formula & space group & system & method & remark & result & expt. \\
\hline
NaZnHBr2 & Pmmm & - & PBE & - & hole mass (harmonic mean over directions) 0.855 m_e & - \\
BeSnO2 & I-42d & - & PBE & doubtful: it includes the strain energy of another functional's geometry & formation energy -1.57 eV per atom & - \\
Pb2CuB2O6 & R-3m & P = 12 GPa & PBE & - & density of states within about 0.4 eV of the Fermi level 0.199 states/eV per atom; spin polarisation near the Fermi level -84.75 %; largest spin moment on one atom 0.679 μB & - \\
CdP2 & Pna21 & - & PBEsol & - & hole mass (harmonic mean over directions) 0.535 m_e & - \\
In3GaSe4 & P3m1 & - & r²SCAN+D3(BJ) & - & computed band gap 0.73 eV & - \\
Ga4SiO8 & C2/m & at 1.5 GPa & r²SCAN & - & volume 10.4 Å³ per atom & - \\
Mg2ZrTiO6 & P4/mmm & - & r²SCAN & - & computed band gap 1.33 eV & - \\
cubic CsCdCl3 & - & (001)-plane biaxial strain: +1% & PBEsol & - & energy relative to the unstrained cell 0.975 meV/atom; mean in-plane stress, positive in tension 0.677 GPa & - \\
Mg2ZnO3 & P6_3mc & - & LAK & doubtful: it includes the strain energy of another functional's geometry & energy relative to the P3m1 order with 17% unlike pairs -1.257 meV/atom & - \\
LiBiO2 & P4mm & (100)-plane biaxial strain: +1.5% & PBE+D3(BJ) & without LO-TO splitting & highest zone-center phonon 503 cm⁻¹ & - \\
WSeTe & - & sheet, +0.75% uniaxial strain along a shortest lattice vector & Stillinger-Weber (force field) & without LO-TO splitting & highest zone-center phonon 343 cm⁻¹ & - \\
In4ScAlN6 & P3m1 & - & PET-OMat-S (machine-learned potential) & - & lowest optical phonon at the zone centre (negative if imaginary) 48.82 cm⁻¹ & - \\
C40 NbSi2 & - & - & MACE-MPA-0 (machine-learned potential) & - & elastic constant C44 128.8 GPa; Poisson's ratio (Hill average) 0.253; longitudinal speed of sound in a polycrystal 8.525 km/s; transverse speed of sound in a polycrystal 4.900 km/s; elastic Debye temperature 661.7 K & C44 145.3 GPa (single crystal, resonant ultrasound spectroscopy), Poisson's ratio 0.18 (295 K, resonant ultrasound), Debye temperature 688 K (single crystal, from elastic constants by resonant ultrasound spectroscopy) \\
InAuSb2 & P3m1 & - & PBE & - & density of states within about 0.2 eV of the Fermi level 0.537 states/eV per atom; mean Fermi velocity 6.418 10⁵ m/s; shear modulus (Hill average) 4.52 GPa; Young's modulus (Hill average) 13.09 GPa; elastic constant C11 41.90 GPa; elastic constant C12 38.37 GPa & - \\
GeSi9 & I-4 & - & GFN1-xTB (tight binding) & - & bulk modulus 82 GPa & - \\
SbNi2AlO6 & R3 & - & PBE & - & lattice constant a 5.097 Å; lattice constant c 13.66 Å; density 5.870 g/cm³; mean distance to the nearest neighbour 1.970 Å; shortest distance from O to its first shell of neighbours 1.901 Å; longest distance from O to its first shell of neighbours 2.111 Å & - \\